Formula & Symmetry & Functional & Remark & Result & observed \\
\hline
KPb2Cl5 & P2_1/c & BEEF-vdW, Reuss's bound, as under hydrostatic pressure & - & K0 11 GPa & - \\
KTiO(AsO4) & Pna21 & r2SCAN+rVV10 & - & cohesive energy (Ec) 5.28 eV atom⁻¹ & - \\
pyrite-type MnTe2 & - & r2SCAN & - & heat of formation -0.40 eV atom⁻¹ & formation enthalpy -125.6 kJ/mol, or -0.4339 eV/atom \\
CsCl-type CsAu & Pm-3m & PBE0 & - & calculated minimum vertical gap between the valence and conduction bands 2.59 eV & - \\
filled skutterudite EuRu4Sb12 & - & HSE06 & - & magnetization M 0.41 Bohr magnetons per atom & saturation moment per atom 0.365 μB (filled skutterudite, polycrystal, 2.1 K, saturated above 1 T) \\
2H-SnS2 & - & BLYP & it relaxed far from the starting structure & calculated band gap 1.44 eV & band gap 2.2 eV (298 K, direct) \\
monoclinic CsH2PO4 & P2_1/m & r2SCAN & - & calculated band gap 5.98 eV & - \\
orthorhombic ZnSb & Pbca & LAK & - & calculated band gap 0.36 eV & band gap 0.53 eV (orthorhombic Pbca) \\
inverse spinel CoGa2O4 & Imma & vdW-DF2 & - & m_spin(Co) 2.45 μ_B & - \\
monoclinic As2Te3 & - & LDA & - & K0 38 GPa & bulk modulus 24 GPa (powder, high-pressure X-ray diffraction) \\
rhombohedral SbI3 & - & OFR2 & - & calculated band gap 2.13 eV & band gap 2.3 eV \\
CuFeSe2 & P-42m & revPBE & - & heat of formation -0.28 eV atom⁻¹ & - \\
EuO & Fm-3m & PET-OMat (a learned potential that was trained on PBE), at its own relaxed structure and not DFT's & - & heat of formation -2.80 eV atom⁻¹ & formation enthalpy -607.1 kJ/mol (powder, 298 K, solution microcalorimetry in HCl) \\
spinel HgCr2S4 & - & rVV10 & - & m_spin(Cr) 2.69 μ_B & ordered moment 2.7 μB (for Cr, give or take 0.1, at 1.5 K, by neutron diffraction, on a powder) \\
zinc blende AlAs & - & r2SCAN+D4 & - & effective isotropic shear modulus μ 45.2 GPa; polycrystalline elastic modulus E 114 GPa; Poisson coefficient ν in the isotropic approximation 0.256; elastic tensor component C11 118 GPa; elastic tensor component C12 57.3 GPa; elastic tensor component C13 57.3 GPa & shear modulus 42.4 GPa, Young's modulus 116 GPa, Poisson's ratio 0.27, C11 119.3 GPa (zinc blende, 300 K), C12 57.2 GPa (zinc blende, 300 K) \\
Sm2Mn3Sb4S12 & C2/m & r2SCAN & - & heat of formation -1.03 eV atom⁻¹ & - \\